First-principles data

In the lab, undoped Ta2O5 (Amm2) shows a band gap of 4.0 eV (powder, diffuse reflectance). With DFT (PBEsol), we obtain for the V(O)^0 defect (site 2 of 3) in B-ditantalum pentoxide in C2/c (simulation box of 28 atoms) a calculated widest gap in the density of states around EF of 2.611 eV and a calculated highest occupied to lowest unoccupied eigenvalue gap of 0.000 eV.